We ran DFT-LDA on willemite-II Si3N4 (space group I-43d) (remark: doubtful: it includes the strain energy of another functional's geometry) and found that its E_form is -1.4 eV atom⁻¹. In experiments on Si3N4 (P63), the formation enthalpy is -828 kJ/mol (powder, 298.15 K, fluorine combustion calorimetry).